First-principles data

| formula | space group | case | theory | remark | result | experimental value |
|---|---|---|---|---|---|---|
| Al$_{2}$AsBi | #156 | constrained to the Al$_{2}$AsSb lattice | LDA | - | average distance from each atom to its closest neighbor 2.509 Å; ⟨d⟩ from the Bi site to its 4 NNs 2.632 Å | - |
| YCo$_{3}$B$_{2}$ | #191 | +1% isotropic strain within the (0001) plane | PBE | - | V/N 11.0 A^3/atom | unstrained YCo3B2 (P6/mmm): volume = 11.01 Å³/atom (diffraction) |
| SrSnO$_{3}$ | #148 | -3% strain applied along the [0001] axis | PBEsol | - | V/N 14.4 A^3/atom | unstrained SrSnO3 (Pnma): volume = 13.13 Å³/atom (diffraction) |
| PbZn$_{3}$S$_{4}$ | #156 | constrained to the CdZn$_{3}$S$_{4}$ lattice | PBEsol | - | lowest optical phonon frequency at Γ (imaginary shown as negative) -36.02 cm^-1 | - |
| Zr$_{2}$N$_{2}$O | #139 | P = 4.5 GPa | PET-MAD-S 1.6 (machine-learned potential) | without LO-TO splitting | highest Γ-point phonon frequency 773 cm^-1 | - |
| Mn2AsPTe6 | - | sheet | PBEsol | - | average distance from each atom to its closest neighbor 2.525 Å; geometric thickness (center to center of the outermost atoms) 3.206 Å; unit-cell parameter a 6.730 Å; average distance from the Te site to the atoms in its nearest-neighbour shell 2.632 Å | - |
| Hf3Zr2N5 | Immm | +2% biaxial strain in the (100) plane, other dimensions held | r2SCAN | - | average distance from each atom to its closest neighbor 2.277 Å; shortest N–neighbor distance in the first coordination shell 2.254 Å; longest N–X distance (X = first-shell neighbor) 2.342 Å | - |
| Co$_{2}$Ni$_{3}$Si$_{10}$ | #71 | -3% strain applied along the [100] axis | r2SCAN | - | strain energy 8.514 meV atom⁻¹; uniaxial stress σ (positive in tension) -7.208 GPa | - |
| ZrWGe$_{2}$ | #59 | - | r2SCAN | - | near-Fermi-level density of states (DOS, window half-width ≈ 0.4 eV) 0.466 states/eV per atom | - |
| RuNi$_{3}$Si$_{2}$ | #164 | - | PBE | - | near-Fermi-level density of states (DOS, window half-width ≈ 0.2 eV) 0.591 states/eV per atom | - |
| Zn$_{4}$SeTe$_{3}$ | #115 | - | B3LYP | - | computed band gap 2.38 eV | - |
| Sc$_{4}$SiOCl$_{4}$ | - | nanosheet | PBE | - | near-Fermi-level density of states (DOS, window half-width ≈ 0.2 eV) 0.305 states/eV per atom | - |
| Cd$_{4}$SeTe$_{3}$ | #6 | - | LAK | doubtful: it includes the strain energy of another functional's geometry | total energy minus that of the Cm configuration in which 42% of pairs are unlike -1.852 meV atom⁻¹ | - |
| MgZnGe$_{2}$O$_{6}$ | #8 | - | PBEsol | - | enthalpy of formation -1.93 eV atom⁻¹ | - |
| MnZn | Pm-3m | - | BLYP | - | magnetic moment per atom 1.50 Bohr magnetons per atom | - |
| Li$_{2}$FeZrF$_{8}$ | #82 | - | PBE+U | - | magnetic moment per atom 0.33 Bohr magnetons per atom | - |